{"formula": "CuNiRh₂", "sg": "Cm", "case": "ε_[100] = -1.5%, uniaxial", "xc": "DFT (LDA)", "cell volume per atom [Å3/atom]": 12}
{"formula": "NdRbTe₂", "sg": "R3̄m", "experimental value": "volume 38.70 Å³/atom (diffraction)", "xc": "MACE-MPA-0 (machine-learned potential)", "cell volume per atom [Å3/atom]": 41}
{"formula": "PbSiSb2", "sg": "R3m", "case": "at 1 GPa", "xc": "rev-vdW-DF2", "cell volume per atom [Å3/atom]": 30}
{"formula": "Ni₁₃La₄C₄", "sg": "Cmmm", "xc": "DFT-PBE", "cell volume per atom [Å3/atom]": 14}
{"formula": "Y₂Rb₃P₃", "sg": "R3̄m", "xc": "PET-OMAD-S (machine-learned potential)", "cell volume per atom [Å3/atom]": 41}
{"formula": "Nb₂Ti₂HfN₅", "sg": "R3̄m", "xc": "PET-MAD-S 1.6 (machine-learned potential)", "cell volume per atom [Å3/atom]": 10}
{"formula": "SnHfO₄", "sg": "R3̄m", "xc": "DFT-PBE", "cell volume per atom [Å3/atom]": 11}
{"formula": "Ni₁₃Er₃B₂", "sg": "P6/mmm", "xc": "DFT-PBE", "cell volume per atom [Å3/atom]": 13}
{"formula": "Al₃N₂As", "sg": "P3m1", "xc": "LAK", "cell volume per atom [Å3/atom]": 14}
{"formula": "ZrWC2", "sg": "Pmm2", "xc": "MACE-MPA-0 (machine-learned potential)", "cell volume per atom [Å3/atom]": 12}
{"formula": "SnGeSe₂", "sg": "R3̄m", "case": "biaxial ε∥ = -0.5%, (0001) plane", "xc": "DFT-PBEsol", "cell volume per atom [Å3/atom]": 24}
{"formula": "HgPbS₂", "sg": "P3m1", "xc": "DFT (LDA)", "cell volume per atom [Å3/atom]": 28}